Calculated properties

Calculations on Ti3NbB3O13 in R3 with r2SCAN yield a formation energy of -2.87 eV/atom.

With r2SCAN, we obtain for DyMnB4 in Pbam a formation energy of -0.68 eV/atom.

With PBEsol, we obtain for K2ThCl6 in P-62m a formation energy of -2.18 eV/atom.

Calculations on CeC in Fm-3m with r2SCAN yield a formation energy of -0.20 eV/atom.

Calculations on LaNiC2 in Amm2 with r2SCAN yield a formation energy of -0.34 eV/atom.

Calculations on PdPtSe2 in R3m with rev-vdW-DF2 yield a formation energy of -0.23 eV/atom.

With r2SCAN, we obtain for TiRuSi4 in F222 a formation energy of -0.43 eV/atom.

With r2SCAN, we obtain for AgMg4V3O12 in I-42d a formation energy of -2.62 eV/atom.

Calculations on LiNi2Al in Fm-3m with r²SCAN+rVV10 yield a formation energy of -0.35 eV/atom.

Calculations on Ta2W3Ge2Si8 in I4/mmm with r²SCAN+rVV10 yield a formation energy of -0.31 eV/atom.

With PBEsol, we obtain for BiAuTe2 in R3m a formation energy of -0.06 eV/atom.

With r²SCANh, we obtain for Al2Zr5O13 in P2/m a formation energy of -3.39 eV/atom.

With r²SCAN+rVV10, we obtain for Hg2GeSe4 in P-42m a formation energy of -0.26 eV/atom.

With r²SCAN+U, we obtain for NiPtO3 in R-3 a formation energy of -0.92 eV/atom.

Calculations on In5ZrO6(OH)6 in P1 with r2SCAN yield a formation energy of -1.72 eV/atom.

Calculations on TeSe in C2/m with r²SCAN+rVV10 yield a formation energy of 0.12 eV/atom.

Calculations on Hf2Ti2N5 in Cmcm with r2SCAN yield a formation energy of -1.81 eV/atom.

Experiment gives SiC (β, cubic, F-43m) a formation enthalpy of -65.3 kJ/mol (298 K). With r2SCAN, we obtain for SiC in P63 a formation energy of -0.26 eV/atom.

With r2SCAN, we obtain for TiNb4MoSn2 in Pm a formation energy of -0.22 eV/atom.

Calculations on CsAgSiTe3 in P2221 with r2SCAN yield a formation energy of -0.45 eV/atom.

With r²SCAN+rVV10, we obtain for BaSnSb2 in I-42d a formation energy of -0.56 eV/atom.

Calculations on Sr4TiNb3O12 in P4/mmm with r2SCAN yield a formation energy of -3.19 eV/atom.

With PBEsol, we obtain for TaWOsB in Cmc21 a formation energy of -0.35 eV/atom.

Calculations on Pb4MgSe5 in I4 with r²SCAN+rVV10 yield a formation energy of -0.80 eV/atom.

Calculations on LiCuMgGeTe4 in I-4 with r2SCAN yield a formation energy of -0.53 eV/atom.

With r2SCAN, we obtain for MgGa2N2 in P3m1 a formation energy of -0.54 eV/atom.

With r²SCAN+rVV10, we obtain for MgZnGe2P4 in I-4 a formation energy of -0.32 eV/atom.

Calculations on Sc3Ti4N7 in R3 with r2SCAN yield a formation energy of -2.04 eV/atom.

As measured, Mo3Ge (Pm-3n) has a formation enthalpy of -0.0544 eV/atom. With r2SCAN, we obtain for A15 Mo3Ge a formation energy of -0.15 eV/atom.

Calculations on InAlO3 in Pna21 with r2SCAN yield a formation energy of -2.51 eV/atom.

Calculations on maricite-type AgMgVO4 with HSE06 yield a formation energy of -2.09 eV/atom.

When C6Cl6 (P21/c) is measured, the formation enthalpy is -127.6 kJ/mol (298 K, quoted from CRC Handbook). With HSE06+D3, we obtain for C6Cl6 in P21/c a formation energy of -0.11 eV/atom.